AgTi in No. 51 / hybrid DFT (HSE06) / computed band gap: 0.0 eV
zinc dioxide in No. 205, -0.5% (110) biaxial strain / hybrid DFT (HSE06) / computed band gap: 4.5 eV; vs experiment: ZnO2 (Pa-3): band gap 4.6 eV (nanostructure, optical absorption)